Calculated properties

TaRhPt2 [P4/mmm, #123]; SevenNet-l3i5 (machine-learned potential); lowest zone-center optical phonon frequency (negative if imaginary): 50.77 1/cm
CuAlTe2 [Pm, #6], at 1.5 GPa; HSE06+D3 (remark: doubtful; without LO-TO splitting); highest optical phonon frequency at Γ: 362 1/cm
Ca2SnGeAs4 [I-4, #82]; r²SCAN; D_calc: 4.288 g cm⁻³; mean nearest-neighbor separation: 2.571 Å; cell parameter a: 6.962 Å; unit cell dimension c: 9.128 Å; Ca-site bond length averaged over the 4 nearest neighbours: 2.956 Å
In2Au2Sn [P-3m1, #164]; mBEEF; formation energy per atom: -0.24 eV/atom
ordered HfS1.5Te0.5 [P3m1, #156]; rVV10; stiffness matrix element C33: 42.62 GPa; stiffness matrix element C44: 9.76 GPa; ν_VRH: 0.245
PbSi3Ge4 [Pm]; r²SCAN (remark: without LO-TO splitting); highest optical phonon frequency at Γ: 454 1/cm
ZrCu2Si2 [I4/mmm, #139]; LAK; density of states N(E) averaged over approximately E_F ± 0.2 eV: 0.235 states/eV per atom
Ti2FeIr2PdAl2 [P-4m2], +2% biaxial strain in the (001) plane; PBEsol; density of states N(E) averaged over approximately E_F ± 0.2 eV: 0.530 states/eV per atom; spin polarization ratio near the Fermi energy: 41.45 %; largest local spin magnetic moment μ_spin: 0.710 μ_B; total energy per atom referenced to zero strain: 3.316 meV atom⁻¹; average in-plane normal stress (+ tensile, − compressive): 0.998 GPa
K2PCl5 [I4mm, #107]; LDA; formation energy per atom: -1.47 eV/atom
Ni2SnIn [P4/mmm, #123]; PBEsol+DMFT; maximum long-time d-shell magnetic moment in the paramagnetic phase: 0.031 μ_B; largest unscreened (instantaneous) d-shell local moment: 0.919 μ_B; quasi-particle mass in units of the bare band mass: 1.182
LaCu2Ge2 [I4/mmm, #139]; WC; density of states N(E) averaged over approximately E_F ± 0.2 eV: 0.284 states/eV per atom
MgYScPt2 [I-4m2], +0.5% biaxial strain in the (001) plane; PET-OMat-S (machine-learned potential); lowest zone-center optical phonon frequency (negative if imaginary): 61.54 1/cm
Al5Bi2As2Sb [R3m, #160]; PET-OMAD-S (machine-learned potential); stiffness matrix element C44: 23.08 GPa; ν_VRH: 0.295; v_L (polycrystal): 4.093 km s⁻¹; transverse acoustic velocity v_T in polycrystalline form: 2.208 km s⁻¹; θ_D from the mean sound velocity: 243.0 K
Zr2CuH2 [I4/mmm, #139]; r²SCAN; formation energy per atom: -0.40 eV/atom
SrAg2GaZn [Imm2, #44]; PET-OMAD-S (machine-learned potential) (remark: doubtful: it relaxed to a cell whose proportions differ from the given one's by over 8%); lowest zone-center optical phonon frequency (negative if imaginary): 51.38 1/cm
CrSi2 [Fddd], +1% biaxial strain in the (001) plane; PBEsol; V/N: 11.7 Å^3/atom; vs observed: unstrained CrSi2 (P6422): volume = 12.02 Å³/atom (diffraction)
O [P3221]; RS-DDH; calculated minimum vertical band gap: 8.898 eV
In3BP2Sb2 [Pmm2, #25]; r²SCAN; V/N: 25.8 Å^3/atom
Ba2LuFeO6 [Fm-3m]; r²SCAN (remark: not the ground state); lowest zone-center optical phonon frequency (negative if imaginary): 123.9 1/cm
SrCuF4 [I4/mcm, #140]; SevenNet-l3i5 (machine-learned potential); formation energy per atom: -2.80 eV/atom
Ti4GaO2S [P-6m2]; r²SCAN; formation energy per atom: -1.76 eV/atom
B2 CoFe, -1% biaxial strain in the (111) plane; PBEsol; density of states N(E) averaged over approximately E_F ± 0.2 eV: 0.798 states/eV per atom; mean magnitude of the group velocity on the Fermi surface: 3.673 10⁵ m/s; spin polarization ratio near the Fermi energy: -60.43 %; largest local spin magnetic moment μ_spin: 2.760 μ_B; total energy per atom referenced to zero strain: 3.467 meV atom⁻¹; average in-plane normal stress (+ tensile, − compressive): -5.012 GPa; vs observed: unstrained CoFe (CuZn type, Pm-3m): ordered moment = 3 μB (for Fe, ordered state)
TiSi4TaC6 [P3m1, #156]; WC; calculated bandgap energy: 0.00 eV
SiBr2Cl [C2/m], at 1.5 GPa; HSE06+D3; calculated bandgap energy: 5.45 eV